Simulation summary

At the r2SCAN level, tetragonal AlCo4Mn3 [I4/mmm, No. 139] shows a bulk modulus B_0 of 202 GPa.
At the r2SCAN level, monoclinic Pd5Tl3 [C2/c, No. 15] shows a bulk modulus B_0 of 115 GPa.
According to r²SCAN+rVV10, cubic PtAs2 (platinum diarsenide) [Pa-3, No. 205] has a bulk modulus B_0 of 159 GPa. In experiments on PtAs2 (Pa-3), the bulk modulus is 224 GPa (cubic pyrite, powder, synchrotron X-ray diffraction in diamond anvil cell).
According to r2SCAN, orthorhombic BBe2N4P [C222_1, No. 20] has a bulk modulus B_0 of 257 GPa.
At the r²SCAN+rVV10 level, trigonal ThTe2 (thorium ditelluride) [P-3m1, No. 164] shows a bulk modulus B_0 of 21 GPa.
According to r2SCAN, monoclinic HfS6Sr2Zr [P2_1/c, No. 14] has a bulk modulus B_0 of 77 GPa.
According to r²SCAN+rVV10, monoclinic N2SiSr [P2_1/c, No. 14] has a bulk modulus B_0 of 114 GPa.
At the r2SCAN level, cubic CaCu7O12 [Im-3, No. 204] shows a bulk modulus B_0 of 198 GPa.
According to r2SCAN, hexagonal Sb2SiZr6 [P-62m, No. 189] has a bulk modulus B_0 of 122 GPa.
At the r2SCAN level, monoclinic VO (vanadium(II) oxide) [C2/m, No. 12] shows a bulk modulus B_0 of 157 GPa.
According to r2SCAN, Ti4Pb2C3 [R-3m] has a bulk modulus B_0 of 88 GPa.
At the r²SCAN+U level, orthorhombic FeAsO4 (iron(III) arsenate) [Pnma, No. 62] shows a bulk modulus B_0 of 61 GPa.
According to r2SCAN, CeTh7O16 [C2/m] has a bulk modulus B_0 of 198 GPa.
According to r2SCAN, trigonal O15Sr5Ta4 [P-3c1, No. 165] has a bulk modulus B_0 of 138 GPa.
At the r²SCAN+rVV10 level, LiIn2AsTeSe [P-4m2] shows a bulk modulus B_0 of 39 GPa.
According to r2SCAN, cubic Be2Co3NiSi2 [Pn-3m, No. 224] has a bulk modulus B_0 of 218 GPa.
According to r2SCAN, hexagonal Rh2Y [P6_3/mmc, No. 194] has a bulk modulus B_0 of 166 GPa.
According to r2SCAN, orthorhombic AlMoSi [Pnma, No. 62] has a bulk modulus B_0 of 183 GPa.
At the r²SCAN+rVV10 level, orthorhombic Cs2CuLiTe2 [Ibam, No. 72] shows a bulk modulus B_0 of 22 GPa.
According to r2SCAN, monoclinic HfZrO4 (hafnium zirconate) [Pc, No. 7] has a bulk modulus B_0 of 214 GPa.
At the r²SCAN+rVV10 level, cubic Bi2CdSe4 [Fd-3m, No. 227] shows a bulk modulus B_0 of 56 GPa.
According to r²SCAN+U, PtTiCl6 [Fdd2] has a bulk modulus B_0 of 5 GPa.
According to r2SCAN, orthorhombic Li2O7S2 [Pnma, No. 62] has a bulk modulus B_0 of 39 GPa.
According to r²SCAN+U, hexagonal MoO3 (molybdic oxide) [P6_3/m, No. 176] has a bulk modulus B_0 of 42 GPa.
At the r2SCAN level, Ca3LaH9 [P3m1] shows a bulk modulus B_0 of 48 GPa.
At the r2SCAN level, monoclinic Au3Hf4K3Na2O12 [C2/m, No. 12] shows a bulk modulus B_0 of 92 GPa.
According to r²SCAN+rVV10, tetragonal BaCuGeO [P4/nmm, No. 129] has a bulk modulus B_0 of 86 GPa.
According to PBEsol, ScNbN2 [P63/mmc] has a bulk modulus B_0 of 283 GPa.
According to r²SCAN+U+rVV10, Fe7Si3O10(OH)8 [P1] has a bulk modulus B_0 of 77 GPa.
According to PBEsol, hexagonal C2NbTa [P6_3/mmc, No. 194] has a bulk modulus B_0 of 332 GPa.
At the r2SCAN level, tetragonal AgGaS4Si [I-4, No. 82] shows a bulk modulus B_0 of 43 GPa.
At the r2SCAN level, orthorhombic AuBiNb4Ta2 [Cmcm, No. 63] shows a bulk modulus B_0 of 127 GPa.